Computed values

Within PBEsol, NiZnInBi (P3m1) (+1.5% isotropic strain within the (0001) plane) is found to have a density of states within about 0.2 eV of the Fermi level of 0.401 states/eV per atom, a mean Fermi velocity of 8.044 10⁵ m/s and a mean in-plane stress, positive in tension of 2.133 GPa.
Within RPBE, Ni₂In₂SnSb (P-4m2) is found to have a density of states within about 0.2 eV of the Fermi level of 0.496 states/eV per atom.
Within PBEsol, InSb (I-4m2) (lattice parameters set to GaSb values) is found to have a density of states within about 0.2 eV of the Fermi level of 0.343 states/eV per atom and a mean Fermi velocity of 13.10 10⁵ m/s.
Within PBEsol, hexagonal close-packed Ag (initial structure: hcp) is found to have a density of states within about 0.2 eV of the Fermi level of 0.289 states/eV per atom, a mean Fermi velocity of 12.91 10⁵ m/s and an energy relative to the R-3m structure of 2.31 meV/atom.
Within PBE, Ta₂NbSi₆ (C222) (under uniaxial strain of +2.4% in the [010] direction) is found to have a density of states within about 0.2 eV of the Fermi level of 0.337 states/eV per atom, an energy relative to the unstrained cell of 8.118 meV/atom and a uniaxial stress, positive in tension of 7.183 GPa.
Within r2SCAN, CrFeBAs (Pmn2₁) (lattice parameters set to CrFeBP values) is found to have a density of states within about 0.2 eV of the Fermi level of 0.466 states/eV per atom, a spin polarisation near the Fermi level of 14.36 % and a largest spin moment on one atom of 1.596 μB.
Within PBEsol, PdAu (R-3m) (-1% isotropic strain within the (10-10) plane) is found to have a density of states within about 0.2 eV of the Fermi level of 0.653 states/eV per atom, a mean Fermi velocity of 5.086 10⁵ m/s, an energy relative to the unstrained cell of 2.528 meV/atom and a mean in-plane stress, positive in tension of -2.520 GPa.
Within LDA, CoSiC (F-43m) is found to have a density of states within about 0.2 eV of the Fermi level of 0.425 states/eV per atom and a mean Fermi velocity of 5.278 10⁵ m/s.
PdNiGeSi (Pm) (under uniaxial strain of +0.8% in the [100] direction) was studied in PBE, where its density of states within about 0.2 eV of the Fermi level equals 0.299 states/eV per atom.
Mn₂TlS₂ (I4/mmm) was studied in LDA, where its density of states within about 0.2 eV of the Fermi level equals 0.855 states/eV per atom, its spin polarisation near the Fermi level equals -23.56 % and its largest spin moment on one atom equals 0.481 μB.
Within PBE, CoCu (P6₃/mmc) is found to have a density of states within about 0.2 eV of the Fermi level of 1.004 states/eV per atom, a mean Fermi velocity of 3.180 10⁵ m/s, a spin polarisation near the Fermi level of -66.54 %, a largest spin moment on one atom of 1.586 μB, a Drude plasma energy (mean over directions) of 6.411 eV and a Drude plasma energy (in the basal plane) of 6.740 eV.
Within PBE, δ2-MoN (-2.25% (11-20) biaxial strain, out-of-plane dimension fixed) is found to have a density of states within about 0.2 eV of the Fermi level of 0.444 states/eV per atom, a mean Fermi velocity of 7.144 10⁵ m/s, an energy relative to the unstrained cell of 30.07 meV/atom and a mean in-plane stress, positive in tension of -22.13 GPa.
Within r2SCAN, Co₂PdNi₂ (R-3m) (at 20 GPa) is found to have a density of states within about 0.2 eV of the Fermi level of 0.996 states/eV per atom, a spin polarisation near the Fermi level of -72.42 % and a largest spin moment on one atom of 1.924 μB.
In2GaSe2S2 (P3m1) was studied in LDA, where its density of states within about 0.2 eV of the Fermi level equals 0.428 states/eV per atom.
Within PBE, CaZn₂ (P6/mmm) (-1% isotropic strain within the (0001) plane) is found to have a density of states within about 0.2 eV of the Fermi level of 0.678 states/eV per atom, a mean Fermi velocity of 6.058 10⁵ m/s and a mean in-plane stress, positive in tension of -0.472 GPa.
WVS4 (P-6m2) was studied in LDA (VWN), where its density of states within about 0.2 eV of the Fermi level equals 0.504 states/eV per atom and its largest spin moment on one atom equals 0.000 μB.
Within SCAN, face-centered cubic Ir is found to have a density of states within about 0.2 eV of the Fermi level of 0.813 states/eV per atom and a mean Fermi velocity of 8.405 10⁵ m/s.
Within LDA, ordered Sn₂.₅Ge₀.₅C₂ (R3m) is found to have a density of states within about 0.2 eV of the Fermi level of 0.319 states/eV per atom.
BaNaP₆ (Cm) (shear strain of +2.25% between the [001] and [010] directions) was studied in LDA, where its density of states within about 0.2 eV of the Fermi level equals 0.192 states/eV per atom.
TiMoS₄ (P-6m2) was studied in PBE+D3(BJ) (remark: doubtful), where its density of states within about 0.2 eV of the Fermi level equals 0.201 states/eV per atom.
Within PBE, tetrataenite (NiFe) (uniaxial ε_[001] = +1.6%, ε⊥ = 0) is found to have a density of states within about 0.2 eV of the Fermi level of 0.648 states/eV per atom, a mean Fermi velocity of 4.681 10⁵ m/s, a spin polarisation near the Fermi level of -45.28 %, a largest spin moment on one atom of 2.657 μB, an energy relative to the unstrained cell of 2.391 meV/atom and a uniaxial stress, positive in tension of 4.511 GPa. Experiment gives unstrained NiFe (alloy, Fm-3m) an ordered moment of 2.6 μB (for Fe, neutron diffuse scattering).
CoAuNi2Si4 (Pm) was studied in r2SCAN, where its density of states within about 0.2 eV of the Fermi level equals 0.275 states/eV per atom.
Within AM05, NiAl (R-3m) (under uniaxial strain of +1.6% in the [1-100] direction) is found to have a density of states within about 0.2 eV of the Fermi level of 0.395 states/eV per atom and a mean Fermi velocity of 6.392 10⁵ m/s.
Within PBEsol, Ti₂Ru₃RhAl₂ (P4/mmm) is found to have a density of states within about 0.2 eV of the Fermi level of 0.341 states/eV per atom.
MnSe (P63/mmc) was studied in PBEsol (remark: not the ground state; doubtful), where its density of states within about 0.2 eV of the Fermi level equals 0.799 states/eV per atom and its mean Fermi velocity equals 3.912 10⁵ m/s.
TaGe (F-43m) was studied in PBE, where its density of states within about 0.2 eV of the Fermi level equals 0.829 states/eV per atom, its mean Fermi velocity equals 3.787 10⁵ m/s, its elastic constant C11 equals 98.54 GPa, its elastic constant C12 equals 84.59 GPa and its elastic constant C44 equals -10.99 GPa.
Within WC, AuAg (P-6m2) is found to have a density of states within about 0.2 eV of the Fermi level of 0.300 states/eV per atom.
Within r2SCAN, Ti₃Mn₃InAs (Amm2) (remark: doubtful) is found to have a density of states within about 0.2 eV of the Fermi level of 0.623 states/eV per atom, a spin polarisation near the Fermi level of 3.20 % and a largest spin moment on one atom of 3.207 μB.
Within PBE, LaIn₂Sn (P4/mmm) (+0.5% isotropic strain within the (110) plane) (remark: doubtful: the k-mesh, or the interpolation on it, may be too coarse) is found to have a density of states within about 0.2 eV of the Fermi level of 0.645 states/eV per atom and a mean Fermi velocity of 4.811 10⁵ m/s.
ordered Sn₀.₅Ge₀.₅ (I-4m2) (+1% isotropic strain within the (110) plane) was studied in LDA (VWN), where its density of states within about 0.2 eV of the Fermi level equals 0.469 states/eV per atom and its mean Fermi velocity equals 11.86 10⁵ m/s.
Within LDA, HfVPtSe6 (P3m1) (+2% biaxial strain in the (11-20) plane) is found to have a density of states within about 0.2 eV of the Fermi level of 0.347 states/eV per atom, a spin polarisation near the Fermi level of 63.40 % and a largest spin moment on one atom of 1.271 μB.
Within LDA, Ti2SiGe (Pmmm) is found to have a density of states within about 0.2 eV of the Fermi level of 0.578 states/eV per atom.